arsenopyrite-type OsAsS(1 1 -1) surface by r²SCAN+rVV10 -> specific surface energy 1.83 J/m²
cubic Mg3NiO4 (Pm-3m, #221) by Boltzmann equation in r²SCAN+U (remark: without scattering by spins) -> r2SCAN+U Boltzmann-transport phonon thermal conductivity anisotropy factor (highest/lowest direction) at T = 300 K 1.00, r2SCAN+U phonon thermal conductivity at 300 K in the direction of poorest heat conduction 38.1 W/(m·K), orientation-averaged phonon thermal conductivity at T = 300 K from r²SCAN+U Boltzmann transport calculations 38.13 W/(m·K)
3R-MoS2 by r²SCAN with independent particles and HSE06's gap -> polarization-dependent absorption edge shift 0.67 eV, IPA optical dielectric constant 12.01, theoretical maximum solar cell efficiency for a film 30 nm thick 7.86 %, linear absorption coefficient at a wavelength of 589 nm 0.00 per μm [experiment: MoS2 (2H, P63/mmc): electronic permittivity 15.2 (in the basal plane, 298 K, Lorentz oscillator reflectance fit)]
orthorhombic TaNi5 (Cmmm, #65) by r²SCAN+rVV10 -> average volume per atom 11.4 Å³/atom
NaCl-type PrN by r²SCAN+rVV10 with the gap of HSE06, with independent particles -> film extinction coefficient at 365 nm 1.01, Re(ñ) of the film at 365 nm 2.43
monoclinic CeS2Br2 (C2/m, #12) by r²SCAN+rVV10 -> formation energy from the elements -1.53 eV atom⁻¹
orthorhombic Ga2AlN3 (Cmc21, #36) by HSE -> calculated energy gap 4.07 eV [experiment: Ga2AlN3 (alloy, P63mc): band gap 4.09 eV (film, photoluminescence peak)]
inverse spinel NiFe2O4 (Imma, #74) by r²SCAN+U -> average linear thermal expansion coefficient at 300 K from r2SCAN+U in the full quasi-harmonic approximation 6.0 ×10⁻⁶ K⁻¹, proportion of the positive part of the thermal expansion coefficient α at 300 K cancelled by phonons with Grüneisen parameter γ < 0, from r2SCAN with a Hubbard U correction 3 % [experiment: NiFe2O4 (spinel, Fd-3m): linear thermal expansion coefficient 7.5 10⁻⁶/K (298 K)]
Mg2Rh5SiB2 (P4/mbm) by r²SCAN -> ρ 8.23 g/cm^3, ΔE vs. competing phases -101 meV atom⁻¹, cohesive energy per atom 5.52 eV atom⁻¹, N(E_F) 0.18 per eV per atom
rhombohedral Bi6MoO12 (R-3, #148), temperature: 900, bands: hse06, doping: 19 by Boltzmann transport at a constant relaxation time (r²SCAN's bands fitted to HSE06's, with spin-orbit coupling) -> thermoelectric power from the band structure alone for 10¹⁹ holes/cm³ at 900 K 520 uV/K, conductivity mass of holes (p = 10¹⁹ cm⁻³, T = 900 K) 1.59 m0, Fermi surface complexity factor at a hole concentration of 10¹⁹ cm⁻³ and 900 K 1.3, maximum p-type power factor at 900 K (τ = 10 fs) 30.9 μW/(cm K²), best-axis power factor S²σ at optimal hole doping at 900 K for a relaxation time of 10 fs 38.3 μW/(cm K²), ratio of the maximum p-type power factor along the best axis to the worst-axis power factor at the same carrier concentration and 900 K 2.4
orthorhombic ordered Ga0.2Al0.8Sb (Imm2, #44) by strained cells' stresses (r²SCAN) -> AMSET input longitudinal modulus 99 GPa
orthorhombic NbO2I (Pnma, #62), temperature: 300 by Boltzmann equation in the hybrid HSE06+D3 -> mean phonon thermal conductivity at 300 K from Boltzmann transport with the HSE06 hybrid functional 8.53 W/(m·K), smallest principal value of the HSE06 BTE lattice thermal conductivity tensor at 300 K 1.21 W/(m·K), ratio of largest to smallest principal lattice thermal conductivity at 300 K from the phonon Boltzmann equation at the HSE06 level 10.28, HSE06-BTE average phonon linewidth normalized by frequency at 300 K 1.53 %, relative weight of the Wigner coherence term in κ_lat at 300 K (BTE with the HSE06 hybrid functional) 1.85 %